BaAu₃In₃ (Pmmn, orthorhombic) | DFT (r2SCAN) | bulk modulus: 68 GPa
Hf₃Te (110) (I4̄, tetragonal) | DFT (r2SCAN) | surface energy: 0.78 J/m²
half-Heusler LiMgSb | DFT (r2SCAN) | theoretical least direct gap: 2.42 eV
AgInMo₂O₈ (C2, monoclinic) | DFT (r2SCAN) | electronic permittivity by r2SCAN: 4.72
Y2Ir6B (Fm-3m), (110) surface | DFT (r2SCAN) | work function: 4.21 eV
Y₂Ni₂Ga (Immm, orthorhombic) | DFT (r2SCAN) | mean energy of a set of vacancies: 1.56 eV
IrN₂ (P2₁/c, monoclinic), nickel in an interstitial position | DFT (r2SCAN) (remark: may include the filling of a band) | binding energy of one added Ni atom: -5.94 eV
ordered Ta₁.₅Nb₀.₅S₃ (P6₃22, hexagonal) | DFT (r2SCAN) | volume: 18.4 Å³ per atom
ordered Mg₀.₂₅Zn₀.₇₅O (Cm, monoclinic) | DD-RSH-CAM with spin-orbit coupling | theoretical band gap: 4.72 eV [observed: Mg0.25Zn0.75O (alloy, wurtzite, P63mc): band gap = 3.8 eV (film, 300 K, optical absorption)]
Hf₂WSi₂ (001) (P4/mbm, tetragonal), slab: large | RPBE | adsorption energy of H by RPBE: -1.02 eV
Th2Os (P-3m1) | r2SCAN+rVV10 | volume: 30.1 Å³ per atom
HfMnGe (202̄1) (P6̄2m, hexagonal) | DFT (r2SCAN) | surface energy: 1.91 J/m²